Simulation summary

crystal  symmetry  theory  calculated energy gap [eV]  expt.
monoclinic palladium selenite  P2₁/m  DFT-HSE06  2.7  PdSeO3 (P21/m): optical gap = 2.71 eV (nanostructure, 2 layers, UV-vis absorption)
tetragonal Zr₂GeN₄  P4̄m2  DFT-r2SCAN  0.0  -